DFT results

With DFT (r2SCAN), we obtain for a (100) slab of Ge2PdRu [P21, #4] (4.8 Å thick) a computed smallest direct gap of 0.362 eV.

With HSE06@PBE, we obtain for a (110) slab of Ga2InP3 [Cmc21, #36] (11.6 Å thick) a computed smallest direct gap of 2.380 eV.

Calculations on the (001) surface of GeSi2 [C2/m] (22.5 Å film, hydrogen-capped) with DFT (LDA) yield a computed smallest direct gap of 0.526 eV.

With HSE06@PBE, we obtain for a (010) slab of AlGa3N4 [Cm, #8] (7.9 Å thick) a computed smallest direct gap of 3.341 eV. Measurements on AlGa3N4 (alloy, P63mc) find a band gap of 3.95 eV (film, 106 nm, 300 K, spectroscopic ellipsometry).